DFT results

LiCl (P6$_3$/mmc, #194); HSE12s; computed lowest direct bandgap: 7.928 eV [measured: LiCl (rock salt, Fm-3m): band gap 9.4 eV (mostly low-temperature values)]
Cd$_2$Zn$_3$S$_5$(010) surface (Cm, #8), film 5.8 angstroms in thickness; WC; computed lowest direct bandgap: 2.099 eV
CdSnAsSb(11$\bar{2}$0) surface (R3m, #160), film 8.9 angstroms in thickness; HSE06; computed lowest direct bandgap: 1.015 eV
Bi$_2$Sb$_4$Se$_4$Te$_5$ (Cm, #8), two-dimensional (2D) nanosheet, 1 monolayer; HSE06+D3(BJ); computed lowest direct bandgap: 1.086 eV
BaMgS$_2$(001) surface (Pmmn, #59), film 9.4 angstroms in thickness; r²SCAN+D4+SOC; computed lowest direct bandgap: 2.684 eV
CsHgFCl2 (P21/m); sX-LDA; computed lowest direct bandgap: 3.679 eV
GaAlBAs$_3$(100) surface (Imm2, #44), film 3.8 angstroms in thickness; PBEsol; computed lowest direct bandgap: 1.152 eV
CuCoS$_2$, (11$\bar{2}$0) thin film, thickness ≈ 12 Å, indices referred to the ordered cell; HSEsol; computed lowest direct bandgap: 1.422 eV
Cd$_4$ZnSe$_2$Te$_3$ (Imm2, #44); r²SCAN+SOC; computed lowest direct bandgap: 0.767 eV
In$_2$Ga$_2$S$_3$Se$_3$ (C2, #5); HSE06 (remark: doubtful); computed lowest direct bandgap: 0.782 eV
AgAlSe$_2$(101) surface (P4$_2$/m, #84), film 17.2 angstroms in thickness; vdW-DF3-opt2; computed lowest direct bandgap: 2.473 eV [measured: bulk AgAlSe2 (I-42d): band gap 2.55 eV]
CsTl$_2$NbTe$_4$(100) surface (I$\bar{4}$2m, #121), film 16.4 angstroms in thickness; HSE06; computed lowest direct bandgap: 1.941 eV
TiFeIrGa (F$\bar{4}$3m, #216); HSE12s; computed lowest direct bandgap: 1.970 eV
GaSe$_2$ (P$\bar{1}$, #2), two-dimensional (2D) nanosheet, thickness of 4 layers; HISS; computed lowest direct bandgap: 1.737 eV; directional harmonic mean hole mass ⟨1/m$_h$*⟩⁻¹: 1.897 m0
AlHfNbO$_6$(100) surface (P4$_2$nm, #102), film 4.7 angstroms in thickness; rMS-RPBEl; computed lowest direct bandgap: 3.712 eV
LaVO4 (P4/nbm), (100) surface, 5.7 Å film; HISS; computed lowest direct bandgap: 5.666 eV